Calculated properties

We ran GGA-PBEsol on a (1 0 1) slab of NaPoSe2 in I41/amd (t_film = 16.0 Å) (remark: doubtful) and found that its electron work function is 3.88 eV.

When a (1 1 0) slab of intermetallic NiAu3 in P4/mmm (t_film = 6.1 Å) is calculated with r²SCAN (remark: doubtful), the DOS within ~0.2 eV of EF is 1.064 states/eV per atom.

We ran PBEsol+DMFT on Be7FeCu8 in Cmmm (middle pair) and found that its maximum long-time d-shell magnetic moment in the paramagnetic phase is 1.782 μ_B and its instantaneous d-shell moment (maximum over sites) is 2.233 μ_B.

We ran DFT-LDA on Pb5S3Te2 in R-3m (remark: doubtful) and found that its effective mass of electrons is 0.12 m_0.

When a (0 1 0) slab of niobium titanium carbide (NbTi5C6) in C2/m (t_film = 9.2 Å) is calculated with GGA-PBEsol, the specific surface energy is 3.90 J m-2.

When a (0 1 0) slab of yttrium iridium silicide (Y2IrSi) in Amm2 (t_film = 4.1 Å) is calculated with HSE, the DOS within ~0.2 eV of EF is 0.808 states/eV per atom.

We ran HSE on stannite Cu2Se4SnZn (remark: doubtful) and found that its calculated maximum gap around the Fermi energy is 0.750 eV. Experiment gives Cu2Se4SnZn (I-4) a band gap of 1.0 eV.

We ran GGA-PBEsol on intermetallic Hf2PtAu in P21/m and found that its calculated energy band gap is 0.00 eV.